Calculated properties

According to r²SCAN, FeReAu2Ga4 [P2/m] (2 + 2 superlattice) has a density of states within about 0.4 eV of the Fermi level of 0.449 states/eV per atom, a spin polarisation near the Fermi level of -23.60 % and a largest spin moment on one atom of 2.721 μB.
As measured, HfRu (Pm-3m) has a formation enthalpy of -184 kJ/mol, or -0.951 eV per atom (by calorimetry). At the PET-OMat-S (machine-learned potential) level, CsCl-type HfRu shows a formation energy of -0.79 eV per atom.
According to HSE, SbRh3 [Pm-3m] has a computed band gap of 0.00 eV.
According to r²SCAN, Co2ZrSiGe [Cmme] (2 + 2 superlattice) has a volume of 13.8 Å³ per atom.
At the PET-MAD-S 1.6 (machine-learned potential) level, AgCu2I2Br2 [Cmm2] (1 + 1 superlattice) shows a shear modulus (Hill average) of 6.26 GPa, a Young's modulus (Hill average) of 17.06 GPa, a highest zone-centre vibration of the computed cell of 175.3 cm⁻¹, a Poisson's ratio (Hill average) of 0.362, a longitudinal speed of sound in a polycrystal of 2.363 km/s and a transverse speed of sound in a polycrystal of 1.099 km/s.
According to PBEsol+DMFT, Ta5VPdAu [Pmm2] (1 + 1 superlattice) has a computed band gap of 0.00 eV.
At the MACE-MPA-0 (machine-learned potential) level, In2Ga2PN2Sb [C2] (1 + 1 superlattice) shows a shear modulus (Hill average) of 26.73 GPa, a Young's modulus (Hill average) of 71.52 GPa, a highest zone-centre vibration of the computed cell of 450.5 cm⁻¹, a Poisson's ratio (Hill average) of 0.338, a longitudinal speed of sound in a polycrystal of 4.329 km/s and a transverse speed of sound in a polycrystal of 2.144 km/s.
At the GGA-PBEsol level, AgAuZnGeTe4 [P2] (2 + 2 superlattice) shows a volume of 29.5 Å³ per atom.